ZrCoN2Cl (No. 22) / SevenNet-l3i5 (machine-learned potential) (remark: doubtful) / volume per atom: 15.3 A^3/atom
NaCuHBr2 (Pmmm), at 5 GPa / DFT (LDA) / volume per atom: 16.0 A^3/atom
GeSi5 (No. 44) / Tersoff (force field) / volume per atom: 20.4 A^3/atom
lithium nitride (Li3N) (No. 191) / DFT (r2SCAN) / volume per atom: 10.9 A^3/atom; vs lab value: volume = 11.36 Å³/atom (diffraction)
fcc Cd / DFT-PBEsol / volume per atom: 20.7 A^3/atom; vs lab value: Cd (P63/mmc): volume = 21.59 Å³/atom (diffraction)
Ti-Ta-Al compound TiTaAl6 (No. 65), under biaxial strain of -1.5% in the (010) plane / DFT-PBE / volume per atom: 15.6 A^3/atom
PdBi (Fm-3m) / MACE-MPA-0 (machine-learned potential) / volume per atom: 23.4 A^3/atom; vs lab value: PdBi (P63/mmc): volume = 22.04 Å³/atom (diffraction)
sodium gold fluoride (NaAuF4) (No. 140), under biaxial strain of +1% in the (110) plane / PET-OMat-S (machine-learned potential) / volume per atom: 15.0 A^3/atom; vs lab value: unstrained NaAuF4 (I4/mcm): volume = 13.90 Å³/atom (diffraction)
MgZnO2 (P-4m2), -1% biaxial strain in the (001) plane / SevenNet-l3i5+D3(BJ) (machine-learned potential) / volume per atom: 12.0 A^3/atom
scandium gallium nitride (Sc5Ga2N7) (No. 166) / PET-MAD-S 1.6 (machine-learned potential) / volume per atom: 10.7 A^3/atom
Rb2CrF6 (Fm-3m), +3% biaxial strain in the (001) plane / MACE-MPA-0 (machine-learned potential) / volume per atom: 21.1 A^3/atom; vs lab value: unstrained Rb2CrF6 (Fm-3m): volume = 17.20 Å³/atom (diffraction)
TaSiCSn (No. 25), P = 5 GPa / DFT-PBE / volume per atom: 16.4 A^3/atom
ZrOHCl (No. 25), under biaxial strain of +1.6% in the (001) plane / DFT-PBE / volume per atom: 14.7 A^3/atom
Ru-Co-Ni-Al compound RuCoNi2Al5 (No. 25), P = 8 GPa / DFT-PBEsol / volume per atom: 14.0 A^3/atom
Sr2CoGa3 (P63/mmc) / DFT-PBE / volume per atom: 21.8 A^3/atom
Ti-Mo compound TiMo (No. 67) / EAM (force field) / volume per atom: 16.5 A^3/atom